- ScAlO3 [R3c], at 7.5 GPa: DFT-PBEsol mean atomic volume 9.4 Å^3/atom [measured: ScAlO3 (Pnma) at ambient pressure: volume = 9.30 Å³/atom (293 K, diffraction)]
- Mn₂AsPO₈ [No. 7]: PBE+U max. atomic spin moment m_s 3.940 μ_B